Formula & Space group & System & Method & Remark & Result & lab value \\
\hline
orthorhombic Pt$_{3}$CoO$_{6}$ & #65 & external pressure of 2 GPa & LDA+U & not the ground state & magnetic moment 0.30 Bohr magnetons per atom & - \\
rhombohedral Mg$_{3}$Ba$_{3}$SbAs$_{2}$H$_{3}$ & #146 & - & HSEsol & - & theoretical smallest valence-to-conduction band gap at the same k-point 2.683 eV & - \\
hexagonal PdMg$_{5}$ & #189 & - & PBEsol & without LO-TO splitting & top zone-centre optical mode 306 cm^-1 & - \\
monoclinic Sb$_{4}$O$_{2}$S$_{2}$TeSe & #8 & - & rVV10 & - & volume per atom 24.9 A^3/atom & - \\
orthorhombic ordered Si$_{0.5}$Ge$_{0.5}$C & #40 & - & PBEsol & - & average DOS within approximately ±0.4 eV of the Fermi level 0.276 states/eV per atom; highest Γ-point phonon frequency of the simulation cell 1229 cm^-1 & - \\
rock salt strontium oxide & #225 & +0.75% strain applied along the [001] axis & r2SCAN & - & volume per atom 17.3 A^3/atom & unstrained SrO (Fm-3m): volume 14.99 Å³/atom (diffraction) \\
Ag2GaBTe3Se & P1 & - & PET-OMAD-S+D3(BJ) (machine-learned potential) & - & energy of mixing ΔE$_{mix}$ (reference states: Ag$_{2}$GaBSe$_{4}$ and Ag$_{2}$GaBTe$_{4}$, both in space group I-4) 4.765 meV atom⁻¹ & - \\
monoclinic InFeAg$_{2}$O$_{4}$ & #12 & - & MACE-MPA-0 (machine-learned potential) & - & volume per atom 14.2 A^3/atom & - \\